| Compound | Space group | Case | experimental value | Functional | Remark | Calculated bandgap energy [eV] |
|---|---|---|---|---|---|---|
| Li4TaBiNb2O12 | R3, #146 | - | - | revPBE | - | 1.6 |
| monoclinic ZrO2 | - | - | band gap 5.5 eV | PBE0@PBE | - | 6.3 |
| ordered BiTa0.5Nb0.5Se4 | - | two-dimensional (2D) nanosheet | - | SCAN | - | 0.0 |
| Ba4BiSb | I4mm, #107 | - | - | DFT-PBE | - | 0.0 |
| InGaAl2O6 | Cm | - | - | PBE+D3 | - | 2.2 |
| ordered Sn0.0625Ge0.0625Si0.875 | Cm, #8 | - | - | HSE06@PBE | - | 0.8 |
| vacancy-ordered double perovskite Rb2SnBr6 (111) | Fm-3m, #225 | t_film = 18.4 Å | - | HSE06@PBE | - | 2.5 |
| GeBiInTe4 | R3m | sheet, 1 layer | - | optB88-vdW | doubtful: the gap is so narrow that the bands may be crossed or inverted | 0.0 |
| ordered In0.8Al0.2P0.6As0.4 (010) | Cm, #8 | t_film = 6.2 Å | - | HSE06@PBE | - | 1.1 |
| AlCu | - | (11-20)-cut slab, around 8 Å thick, {110} surface in the parent cubic setting, substitutional Ag on the outermost Cu sites | - | DFT-PBEsol | - | 0.0 |
| SnPtS2Se2 | P2/m, #10 | - | - | HSE06@PBE | - | 0.8 |
| Ag2PdSn (100) | Pmmn, #59 | t_film = 7.0 Å | - | DFT (LDA) | - | 0.0 |